NaV2O5 (Pmn21): theory against experiment

Density: calculated: r2SCAN+U 3.48 g/cm³ | measured: 3.47 g/cm³ (α', X-ray density from lattice constants)
Volume: calculated: PBE+U 13.42 Å³/atom; r2SCAN+U 12.21 Å³/atom | measured: 12.25 Å³/atom (diffraction)